We ran SevenNet-l3i5 (machine-learned potential) on SrRh2B2 in Fddd and found that its V/N is 15.4 A^3/atom. As measured, it has a volume of 15.02 Å³/atom (diffraction). We ran PBEsol on MnPd2Pt2Ni3 in P4/nmm (2 + 2 superlattice) and found that its V/N is 13.0 A^3/atom. We ran r2SCAN on MoRuSi in Pnma and found that its V/N is 13.9 A^3/atom. We ran PBEsol on Zn4S2TeSe in I-4 (1 + 1 superlattice) and found that its V/N is 21.9 A^3/atom. When NbMoNi6 in P-6m2 (1 + 1 superlattice) is calculated with r2SCAN, the V/N is 11.8 A^3/atom. We ran MACE-MPA-0+D3(BJ) (machine-learned potential) on USbAsO6 in Cm (1 + 1 superlattice) and found that its V/N is 14.6 A^3/atom. When Ta3Ag in P4/mmm is calculated with EAM (force field), the V/N is 18.3 A^3/atom. We ran PET-OMat-S (machine-learned potential) on AuNiO2 in R-3m and found that its V/N is 12.0 A^3/atom. We ran r2SCAN on Sr2Ni2Cu2SiGe in P3m1 (1 + 1 superlattice) and found that its V/N is 19.3 A^3/atom. We ran GFN1-xTB (tight binding) on InGaAs2 in P3m1 (2 + 2 superlattice) and found that its V/N is 25.2 A^3/atom. We ran MACE-MPA-0 (machine-learned potential) on AgAuAl2 in P-1 (2 + 2 superlattice) and found that its V/N is 17.3 A^3/atom. We ran PBEsol on molybdenum diarsenide (MoAs2) in P63/mmc and found that its V/N is 18.7 A^3/atom. Experimentally, MoAs2 (C2) has a volume of 16.77 Å³/atom (diffraction). We ran r2SCAN on Pd2AlSn in P21/c (2 + 2 superlattice) and found that its V/N is 17.3 A^3/atom. We ran PET-OMat-S (machine-learned potential) on B19 WIr in Pmma and found that its V/N is 15.2 A^3/atom. When WIr (Pmma) is measured, the volume is 14.78 Å³/atom (diffraction). We ran r2SCAN on Sc2AsSb in R-3m and found that its V/N is 22.9 A^3/atom. When Sc4InGaS2 in P-3m1 (2 + 2 superlattice) is calculated with SevenNet-l3i5 (machine-learned potential), the V/N is 20.1 A^3/atom. When cubic perovskite YAlO3 in Pm-3m is calculated with HSE06, the V/N is 9.9 A^3/atom. When YAlO3 (P63/mmc) is measured, the volume is 12.34 Å³/atom (diffraction). We ran PET-OMat-S (machine-learned potential) on AgCu in R-3m and found that its V/N is 15.0 A^3/atom. We ran HSE06 on La4GeSi3 in Pmm2 and found that its V/N is 26.0 A^3/atom. When Co2Al2Ga in P-3m1 is calculated with SevenNet-l3i5 (machine-learned potential), the V/N is 13.7 A^3/atom. We ran PET-OMat-S (machine-learned potential) on CoNiInSb in Pmn21 and found that its V/N is 17.3 A^3/atom. When TlAgS in P4/nmm is calculated with HSE06, the V/N is 24.7 A^3/atom. When Y4PdPtAl2 in Pmm2 (2 + 2 superlattice) is calculated with r2SCAN, the V/N is 23.6 A^3/atom. We ran PBEsol on LaPrS2Cl2 in P4mm (1 + 1 superlattice) and found that its V/N is 22.2 A^3/atom.